Computed values

We ran r²SCAN+rVV10 on K2Mo4O13 (P-1) and found that its calculated direct gap Eg^dir is 3.49 eV.
We ran HSE06 hybrid DFT on KPO3 (P21/c) and found that its calculated direct gap Eg^dir is 7.30 eV.
We ran DFT (PBE) on monoclinic Cu2SnS3 and found that its ΔHf is -0.34 eV atom⁻¹. As measured, it has a formation enthalpy of -264 kJ/mol (from its formation enthalpy from sulphides).
We ran r²SCANh on PbS2O7 (C2/c) and found that its cell volume per atom is 18.4 Å³ per atom.
When U4Ir7Si6 (Im-3m) is calculated with r2SCAN meta-GGA, the crystal density is 14.26 g/cm3, the E_compound − E_competing phases is 90 meV/atom, the crystal binding energy relative to isolated atoms is 6.72 eV atom⁻¹ and the Fermi-level density of states is 0.59 per eV per atom.
When Rb2PtBrCl3 (Amm2) is calculated with HSEsol, the ΔHf is -1.47 eV atom⁻¹.
We ran r²SCAN+rVV10 on Ne2MoS2 (P-3m1) and found that its crystal density is 3.58 g/cm3, its E_compound − E_competing phases is 10 meV/atom and its crystal binding energy relative to isolated atoms is 3.04 eV atom⁻¹.
We ran r2SCAN meta-GGA on CsIn5Te8 (I-4) and found that its crystal density is 4.30 g/cm3, its E_compound − E_competing phases is 45 meV/atom and its crystal binding energy relative to isolated atoms is 2.75 eV atom⁻¹.